| Formula | Space group | System | Method | Remark | Result | experiment |
|---|---|---|---|---|---|---|
| 1T-titanium diselenide | - | - | LDA | - | density of states within about 0.2 eV of the Fermi level 0.322 states/eV per atom; mean Fermi velocity 4.530 10⁵ m/s | - |
| trigonal Zn$_2$SSe | P3m1 | - | LDA | doubtful: it includes the strain energy of another functional's geometry | energy of formation -0.76 eV per atom | - |
| monoclinic Sr$_3$Nb$_2$S$_7$ | C2/m | pressurized to 2 GPa | PBEsol | doubtful | density of states within about 0.4 eV of the Fermi level 0.266 states/eV per atom | - |
| In3NAsSb | P3m1 | +1.6% biaxial strain in the (0001) plane | PBEsol | - | lattice constant a 4.171 Å; lattice constant c 20.64 Å; density 5.927 g/cm³; mean distance to the nearest neighbour 2.454 Å; shortest distance from Sb to its first shell of neighbours 2.734 Å; longest distance from Sb to its first shell of neighbours 2.886 Å | - |
| AuAl5S8 | F-43m | - | r2SCAN | - | computed smallest direct gap 1.755 eV | - |
| hexagonal SiGe | P-6m2 | -0.5% (10-10) biaxial strain | PET-OMat-S (machine-learned potential) | - | energy relative to the unstrained cell 0.596 meV/atom; mean in-plane stress, positive in tension -0.858 GPa | - |
| orthorhombic Pt$_3$Mg$_3$Sn$_2$ | Pmm2 | - | PBE | - | density 10.22 g/cm³; mean distance to the nearest neighbour 2.800 Å; lattice constant a 3.425 Å; lattice constant b 9.166 Å; lattice constant c 4.635 Å; mean distance from the Mg site to its first shell of neighbours 2.838 Å | - |
| trigonal TiMo$_2$NbS$_8$ | P3m1 | uniaxially strained by -3% along [1-100] | optB88-vdW | - | density of states within about 0.4 eV of the Fermi level 0.277 states/eV per atom; energy relative to the unstrained cell 8.812 meV/atom; uniaxial stress, positive in tension -5.057 GPa | - |
| monoclinic NbTi$_3$O$_8$ | P2/m | +4.5% [010]/[001] shear strain | GFN1-xTB (tight binding) | doubtful: the cells may differ in a second way, such as a distortion that only some of them made, so their differences needn't come from the stated change | density of states within about 0.4 eV of the Fermi level 0.330 states/eV per atom; energy relative to the unstrained cell 1.943 meV/atom; shear stress 3.122 GPa | - |
| monoclinic KFeSe$_2$ | C2/c | +3% (001) biaxial strain | PBE | not the ground state | net moment 0.74 μB per atom | - |
| tetragonal NbIrAl$_2$ | I-4m2 | - | PBE | - | volume 15.5 Å³ per atom | - |
| MgSnO2 | P4mm | - | HSE06@PBE | - | computed band gap 2.42 eV | - |
| monoclinic Ga$_6$AlP$_2$As$_5$ | Cm | uniaxially strained by +1% along [100] | PBE | - | volume 22.9 Å³ per atom | - |
| Al2PAs | R3m | - | PBE | - | computed band gap 1.41 eV | - |
| CaGaGeH | P3m1 | +2% biaxial strain in the (0001) plane | PBE | without LO-TO splitting | top optical phonon 1155 cm⁻¹ | - |
| LiMnF3 | Pm-3m | - | WC | - | largest spin moment on one atom 4.250 μB | - |
| hexagonal ZrNbN$_2$ | P-6m2 | in the TiNbN$_2$ lattice | PBEsol | - | density of states within about 0.2 eV of the Fermi level 0.340 states/eV per atom; mean Fermi velocity 4.807 10⁵ m/s | - |
| orthorhombic KInOSe | Pmm2 | uniaxially strained by +2.4% along [100] | PBEsol | - | lattice constant a 3.670 Å; lattice constant b 4.192 Å; lattice constant c 6.741 Å; density 3.985 g/cm³; mean distance to the nearest neighbour 2.364 Å; shortest distance from In to its first shell of neighbours 2.140 Å | - |
| hexagonal Li$_2$Ga | P6$_3$/mmc | - | revPBE | - | energy of formation -0.19 eV per atom | Li2Ga (Cmcm): formation enthalpy -73.8 kJ/mol, or -0.255 eV per atom (by direct reaction calorimetry) |
| rhombohedral ScInN$_2$ | R-3m | - | PBEsol | - | lattice constant a 3.250 Å; lattice constant c 15.56 Å; density 6.575 g/cm³; mean distance to the nearest neighbour 2.261 Å | - |
| monoclinic BiSbSe$_3$ | P2$_1$/m | - | PW91 | doubtful: it includes the strain energy of another functional's geometry | energy relative to the R3m order with 33% unlike pairs -4.852 meV/atom | - |
| CaSnCl4 | P4/nmm | at 4 GPa | rev-vdW-DF2 | - | hole mass (harmonic mean over directions) 1.171 m_e | - |
| orthorhombic CuSn$_4$ | Ccce | - | PBEsol | - | volume 23.3 Å³ per atom | - |
| hexagonal WS$_3$ (tungsten trisulphide) | P6/mmm | - | r2SCAN | - | density of states within about 0.4 eV of the Fermi level 0.478 states/eV per atom | - |
| β-K2SO4-type barium orthosilicate | - | +1.5% (010) biaxial strain | HSE06@PBE | - | computed smallest direct gap 6.572 eV | - |
| rhombohedral Ti$_2$Si$_3$C$_5$ | R3m | - | r2SCAN | doubtful: it includes the strain energy of another functional's geometry | energy of formation 0.27 eV per atom | - |
| ZrTaSe2Te2 | P2/m | - | PBE | - | density of states within about 0.2 eV of the Fermi level 0.509 states/eV per atom | - |
| tetragonal Sr$_2$ZrRuO$_6$ | I4/m | uniaxially strained by +2.4% along [100] | PBEsol | - | computed band gap 0.00 eV | - |
| rhombohedral PbSiBiSb | R3m | - | rVV10 | - | density of states within about 0.2 eV of the Fermi level 0.353 states/eV per atom; mean Fermi velocity 9.321 10⁵ m/s | - |
| tetragonal Au$_2$WS$_4$ | P-42m | ε = +3% along [110], all other strain components zero | PBE+D3(BJ) | - | energy relative to the unstrained cell 4.810 meV/atom; uniaxial stress, positive in tension 2.185 GPa | - |
| trigonal WMoSe$_3$Te | P3m1 | - | rev-vdW-DF2 | - | lattice constant a 3.361 Å; lattice constant c 13.29 Å; density 8.229 g/cm³; mean distance to the nearest neighbour 2.579 Å | - |
| rhombohedral Na$_3$Fe$_3$PtO$_8$ | R-3m | - | PBE | not the ground state; doubtful: it includes the strain energy of another functional's geometry | energy of formation -1.19 eV per atom | - |